Calculated properties

AsOF (Pna2_1, No. 33) | r2SCAN50 | calculated smallest valence-to-conduction band gap at the same k-point 8.569 eV
cerium manganese germanide (CeMnGe) (P4/nmm, No. 129) | DFT (PBEsol) | calculated band gap E_g 0.00 eV
SnGe3Si6 (Imm2, No. 44) | r2SCAN meta-GGA | calculated band gap E_g 0.27 eV
indium gallium iodide (InGaI6) (C2, No. 5) | rVV10 | E_form -0.79 eV/atom
BaSrTa2N2O4 (I4mm) | HSE06 hybrid DFT | calculated smallest valence-to-conduction band gap at the same k-point 2.644 eV; vs measured: BaSrTa2N2O4 (alloy, Pm-3m): band gap 1.95 eV (diffuse reflectance)
CdSn3Se4 (P4/mmm), +4.5% shear strain between [100] and [001] | PET-OMat-S (machine-learned potential) (remark: without LO-TO splitting) | ω_max(Γ) 140 cm⁻¹
Ta-Cr-Ru compound Ta2CrRu (P4/mmm, No. 123) | r2SCAN meta-GGA | E_form -0.29 eV/atom
Nb-Fe compound Nb3Fe (Fm-3m, No. 225) | AM05+SOC | calculated band gap E_g 0.00 eV
sodium lithium rhodium chloride (Na2LiRhCl6) (R3, No. 146) | DFT (PBEsol) | static ε_r 5.8
ScSi (Pnma) | rev-vdW-DF2 | density of states within about 0.2 eV of the Fermi energy 0.505 states/eV per atom
chalcopyrite MgGeP2 | r2SCAN meta-GGA | compression modulus 72 GPa
Ba2PtGa (R3m) | DFT (PBEsol) | compression modulus 18 GPa
Ti2GeSi3 (P4/mmm, No. 123) | r2SCAN meta-GGA | atomic volume 14.6 Å3/atom
Ca-Ni-Ga compound CaNiGa6 (P4/mmm, No. 123), on the lattice of CaAuGa6 | HSE06 hybrid DFT | calculated band gap E_g 0.00 eV
Ba2Sb2O7 (Imma) | r2SCAN meta-GGA (remark: without LO-TO splitting) | ω_max(Γ) 735 cm⁻¹
GeS (P2_1/m, No. 11) | DFT-LDA | density of states within about 0.4 eV of the Fermi energy 0.089 states/eV per atom | highest Γ-point phonon frequency of the simulation cell 418.5 cm⁻¹